In experiments on RuSi4P4 (P1), the band gap is 1.9 eV (powder, diffuse reflectance). GW (G0W0@r2SCAN) predicts that RuSi₄P₄ (#1) (start: r²SCAN) has a calculated band gap of 1.97 eV.
r²SCAN gives the Fe-Os-Rh compound Fe₄OsRh₃ (#229) (remark: the magnetic order is undecided) a max. atomic moment of 3.44 μB, a magnetization of 1.95 T, a modulus of the electron spin polarization P(EF) of 53 % and an energy by which FM order is favored over the best competing order of 3.9 meV per magnetic atom.
GGA-PBE gives the cadmium gold iodide CdAuI₃ (#70) a ρ of 2.05 g/cm³, a formation energy with respect to competing phases of 18 meV atom⁻¹ and a crystal binding energy relative to isolated atoms of 1.93 eV atom⁻¹.
r²SCAN predicts that the palladium fluoride PdF₄ (#88) has a formation energy of -1.27 eV atom⁻¹.
r²SCAN gives Rb2OsO3 (P63/m) a magnetization M of 0.00 Bohr magnetons per atom.
derived from the RPA on the volume (on PBEsol's orbitals) gives the lanthanum magnesium oxide La₂MgO₄ (#64) a RPA mass density of 6.35 g/cm³.
r²SCAN predicts that the lithium silver iron telluride LiAgFe₂Te₄ (#6) has a magnetization M of 0.00 Bohr magnetons per atom.
r²SCAN gives SrBe₂(PO₄)₂ (#147) a formation energy of -2.92 eV atom⁻¹.